| compound | space group | case | measured | method | result |
|---|---|---|---|---|---|
| cubic MgO | Fm-3m, No. 225 | applied [001]–[110] shear of +4.5% | - | PBE+D4 | hole conductivity effective mass (directional harmonic mean) 0.868 mₑ; strain energy E_s 8.718 meV atom⁻¹; tangential stress 6.623 GPa |
| TaRhRu2 | P4/mmm | - | - | PET-OMat-S (machine-learned potential) | heat of formation -0.32 eV per atom |
| alpha-cristobalite SiO2 | P41212, No. 92 | under 1.5 GPa pressure | - | GGA-PBEsol | volume change -9.780 % |
| tetragonal ScAg2 | I4/mmm, No. 139 | - | - | LDA | electronic density of states near the Fermi level (within about 0.2 eV) 0.381 states/eV per atom; mean Fermi speed 5.260 10⁵ m/s |
| tetragonal MoGeSi | P4/nmm, No. 129 | - | - | GGA-PBEsol | electronic density of states near the Fermi level (within about 0.2 eV) 0.129 states/eV per atom; G_Hill 164.9 GPa; E_VRH 386.6 GPa; single-crystal elastic constant C11 372.5 GPa; single-crystal elastic constant C12 118.3 GPa; single-crystal elastic constant C13 91.88 GPa |
| ZrWC2 | P-6m2 | - | - | PW91 | heat of formation -0.45 eV per atom |
| Al2PAs | P-4m2 | +1.5% biaxial strain in the (001) plane | - | HSEsol | theoretical electronic band gap 1.84 eV |
| rock-salt YS | Fm-3m | +1.6% biaxial strain in the (001) plane | unstrained YS (Fm-3m): volume 20.65 Å³/atom (diffraction) | PET-OMAD-S (machine-learned potential) | cell volume per atom 20.9 Å³ per atom |